r2SCAN run on orthorhombic tristrontium phosphate (Cmce) finished: formation enthalpy = -3.11 eV atom⁻¹; vs experiment: Sr3(PO4)2 (R-3m): formation enthalpy -980 kcal/mol (298 K)
r2SCAN run on tetragonal SnIn3Au4Sr2 (P-4m2) finished: formation enthalpy = -0.60 eV atom⁻¹
r2SCAN+rVV10 run on rhombohedral HgTl3Na3Br8 (R-3m) finished: formation enthalpy = -1.18 eV atom⁻¹
r2SCAN+U run on monoclinic MoCoSr2O6 (P21/c) finished: formation enthalpy = -2.50 eV atom⁻¹; vs experiment: MoCoSr2O6 (I4/m): formation enthalpy -2423 kJ/mol (powder, 298.15 K, drop solution calorimetry)
r2SCAN+rVV10 run on C24H42As2Cl2Pd (P-1) finished: formation enthalpy = -0.11 eV atom⁻¹
r2SCAN run on monoclinic Au5SrBa5 (C2/m) finished: formation enthalpy = -0.70 eV atom⁻¹
r2SCAN run on orthorhombic AlZn2Mg8 (Immm) finished: formation enthalpy = -0.01 eV atom⁻¹
r2SCAN+rVV10 run on Rb4TlI5 (Immm) finished: formation enthalpy = -1.51 eV atom⁻¹
r2SCAN+rVV10 run on trigonal HfInLiCl6 (P-31c) finished: formation enthalpy = -1.91 eV atom⁻¹
r2SCAN run on monoclinic CuPdCa2 (P21/m) finished: formation enthalpy = -0.43 eV atom⁻¹
r2SCAN run on monoclinic Zn7Pd3 (C2/m) finished: formation enthalpy = -0.40 eV atom⁻¹
r2SCAN run on monoclinic Zn2AgF6 (C2/m) finished: formation enthalpy = -2.13 eV atom⁻¹